DFT results

| crystal | symmetry | method | result | experiment |
|---|---|---|---|---|
| AuLi2Sb | F-43m, No. 216 | DFT (PBEsol) | volume 17 Å³/atom | volume 16.71 Å³/atom (diffraction) |
| GeZrO4 | R-3m, No. 166 | DFT (PBEsol) | energy of formation -2.3 eV/atom | - |